crystal & symmetry & case & theory & remark & result & expt. \\
\hline
AlScYN3 & P3m1, trigonal & uniaxial strain ∥ [1-100]: +2.4% & DFT-LDA & - & volume per atom 11.1 Å^3/atom & - \\
VRbCl3 & P6_3/mmc, hexagonal & - & GGA-PBE & - & min. optical phonon freq. at Γ (imag. as negative) 19.48 1/cm & - \\
TiHfSr2O6 & I4/m, tetragonal & - & PW91 & doubtful & conduction-band effective mass 0.77 m0 & - \\
ZnMgO2 & P4/mmm, tetragonal & uniaxial strain ∥ [110]: -1.5% & GGA-PBEsol & - & ΔE vs. the undeformed cell 1.490 meV/atom; tension-positive uniaxial stress -3.244 GPa & - \\
TiO2-II & - & -1% isotropic strain within the (010) plane & GGA-PBEsol & - & ΔE vs. the undeformed cell 2.489 meV/atom; mean in-plane stress (negative in compression) -3.617 GPa & - \\
Sr3O2Se & P-3m1 & - & WC & - & volume per atom 20.5 Å^3/atom & - \\
Ti4C3N & R-3m, rhombohedral & -2% isotropic strain within the (0001) plane & GFN1-xTB (tight binding) & - & ΔE vs. the undeformed cell 11.78 meV/atom; mean in-plane stress (negative in compression) -10.24 GPa & - \\
MoWN2 & P-3m1, trigonal & - & vdW-DF-cx & doubtful: it includes the strain energy of another functional's geometry & E_rel (reference: P-6m2 ordering, 12% unlike pairs) -2.972 meV/atom & - \\
ReSSe & - & free-standing 2D crystal & MACE-MPA-0 (machine-learned potential) & - & min. optical phonon freq. at Γ (imag. as negative) 148.7 1/cm & - \\
ZrCdO2Br2 & P4mm, tetragonal & using the PbZrO2Br2 cell parameters & PBE0@PBE & - & calculated E_gap 3.96 eV & - \\
TaN & Fm-3m, cubic & using the ZrN cell parameters & DFT-LDA & - & density of states N(E) averaged over approximately E_F ± 0.2 eV 0.428 states/eV per atom; average electron speed at the Fermi level 9.342 10⁵ m/s; Voigt–Reuss–Hill shear modulus 68.90 GPa; Hill Young's modulus E_H 185.0 GPa; C11 396.7 GPa; C12 95.30 GPa & unstrained TaN (hexagonal): Young's modulus 590 GPa \\
Al3BSb4 & P-43m, cubic & uniaxial strain ∥ [001]: -2% & r²SCAN+rVV10 & doubtful: the gap is so narrow that the bands may be crossed or inverted & calculated E_g^dir 0.613 eV & - \\
CdMgS2 & R3m, rhombohedral & +1% isotropic strain within the (0001) plane & GGA-PBE & - & calculated E_gap 1.84 eV & - \\
SiSn & P6_3mc, hexagonal & - & GGA-PBE & - & relative total energy (R-3m phase taken as zero) -80.94 meV/atom & - \\
HfZrO4 & R-3m, rhombohedral & - & DFT-LDA & - & heat of formation -3.91 eV per atom & - \\
W & Im-3m, cubic & - & AM05 & - & volume per atom 15.7 Å^3/atom & volume 15.85 Å³/atom (diffraction) \\
InScYN3 & Cm, monoclinic & - & PET-OMat-S (machine-learned potential) & - & min. optical phonon freq. at Γ (imag. as negative) 97.30 1/cm & - \\
NbTiO4 & Cmmm, orthorhombic & applied [001]–[010] shear of +3.38% & GGA-PBEsol & - & density of states N(E) averaged over approximately E_F ± 0.2 eV 0.569 states/eV per atom; ΔE vs. the undeformed cell 3.873 meV/atom; τ 3.337 GPa & - \\
EuZnS2 & R-3m & - & GGA-PBE & - & heat of formation -1.22 eV per atom & - \\
Mg2CdZnO4 & Pm & +0.8% biaxial strain in the (001) plane & AM05 & - & volume per atom 13.1 Å^3/atom & - \\
cubic CdRbF3 & Pm-3m, cubic & applied [001]–[110] shear of +1.5% & HSE06@PBE & - & calculated E_gap 5.14 eV & - \\
Sn2SiGeO8 & Cmmm, orthorhombic & at p = 8 GPa & DFT-LDA & - & conduction-band effective mass 0.25 m0 & - \\
ZnMg2O3 & I4/mmm, tetragonal & uniaxial strain ∥ [100]: +0.8% & rigid-ion Morse (force field) & - & volume per atom 9.4 Å^3/atom & - \\
cubic AlN & F-43m, cubic & - & GGA-PBE & - & ε(0) 8.7 & AlN (F-43m): static permittivity 8.07 (film, from the ellipsometric dielectric function) \\